We ran HSE06 on AlGaN2 in P3m1 (on the lattice of AlInN2) and found that its theoretical bandgap is 2.64 eV.
When As2 Ga3 P1 in #44 is calculated with GW (G0W0@PBE), the theoretical bandgap is 1.79 eV.
We ran PBE on Ag1 Te3 in #229 and found that its theoretical bandgap is 0.00 eV. In the lab, Ag1 Te3 (phase not stated) shows a band gap of 0 eV (a metal, no gap).
When Au1 Br6 Cs2 P1 in #123 is calculated with rev-vdW-DF2, the theoretical bandgap is 0.00 eV.
When Mn1 O2 Zn1 in #156 (ferromagnetic configuration) is calculated with r2SCAN, the theoretical bandgap is 0.00 eV.
We ran AM05 on Co1 Ni1 Ru1 Si6 in #156 and found that its theoretical bandgap is 0.00 eV.
When Ga1 In3 Se2 Te2 in #156 is calculated with HSE06@PBE (remark: doubtful: a single step from semilocal orbitals may not be sound here), the theoretical bandgap is 0.00 eV.
When ordered PbS0.5Se0.5 in #166 (under uniaxial strain of -1% in the [1-100] direction) is calculated with HSE06, the theoretical bandgap is 0.83 eV. When unstrained PbS0.5Se0.5 (alloy, Fm-3m) is measured, the band gap is 0.33 eV (300 K).
When Cu2 Hf1 Mg1 O4 in #164 (with the lattice vectors of Cu2CdHfO4) is calculated with HSE06, the theoretical bandgap is 0.44 eV.
When Hf1 O6 Si1 Sn1 in #3 (+2% (001) biaxial strain) is calculated with HSE06@PBE, the theoretical bandgap is 4.97 eV.
When Y3ScO6 in Cmc21 is calculated with HSE06, the theoretical bandgap is 5.39 eV.
When ordered Mg0.5Cd0.5Se in #156 is calculated with PBE, the theoretical bandgap is 1.29 eV.